At the PBE level, cubic HgTe (F-43m) (lattice fixed to that of CdTe) (remark: without LO-TO splitting) shows a highest optical phonon frequency at Γ of 103 1/cm. Experimentally, HgTe (zinc blende, F-43m) has a highest zone-centre phonon of 116 cm⁻¹ (film, 1.5 K, resonant Raman scattering). According to PBEsol, Fe3Rh (Fm-3m) has a calculated density of 9.245 g/cm³, a mean nearest-neighbour (NN) spacing of 2.508 Å, an a of 5.792 Å and an average nearest-neighbor distance at the 8-coordinate Rh site of 2.508 Å. At the PBE level, Ru4Ni4Ge3Si5 (Pm) shows a DOS near E_F (about ±0.4 eV) of 0.334 states/eV per atom. According to r2SCAN, HgRuP2 (R3m) has an enthalpy of formation of 0.09 eV atom⁻¹. At the rSCAN level, CsAgO (Cmcm) shows a calculated minimum direct band gap of 1.676 eV. At the PBEsol level, Cd3ZnSeTe3 (R3m) (under 1.5 GPa) shows an electron band mass of 0.06 m0. At the r2SCAN level, WS3 (P6/mmm) shows a DOS near E_F (about ±0.4 eV) of 0.461 states/eV per atom. According to rVV10, LaHg2 (P6/mmm) has a DOS near E_F (about ±0.2 eV) of 0.775 states/eV per atom. At the PBEsol level, a two-dimensional structure of NiO8I2 shows a highest spin moment of any atom of 1.426 Bohr magnetons. At the r2SCAN level, a sheet of Hf2TiSe6 (+1% uniaxial strain along a shortest lattice vector) shows an in-plane strain perpendicular to the loading direction of -0.194 %. According to SevenNet-l3i5 (machine-learned potential), Zn4InAlO7 (P63/mmc) has an elastic modulus C44 of 44.12 GPa, a Poisson's ratio ν_H in the Hill approximation of 0.348, a longitudinal sound velocity v_l (polycrystalline) of 6.220 km/s, a polycrystalline transverse sound velocity of 3.000 km/s and an elastic Debye temperature θ_D of 438.3 K. At the GW (G₀W₀@PBE) level, TiNF (F-43m) shows a calculated minimum direct band gap of 3.368 eV.